DFT results

PBEsol predicts that CsCl-type NiGa ((110)-plane biaxial strain: -2%) has a volume per atom of 11.6 Å³ per atom. Measurements on unstrained NiGa (Pm-3m) find a volume of 12.09 Å³/atom (diffraction).
PBEsol gives Li2I3 [R-3c] a calculated bandgap energy of 0.00 eV.
r2SCAN gives Zn3SO2 [Cmc21] a ΔH_f of -1.39 eV atom⁻¹.
PBE predicts that YLuSi2O7 [C2] has a hole conductivity effective mass (directional harmonic mean) of 2.510 m0.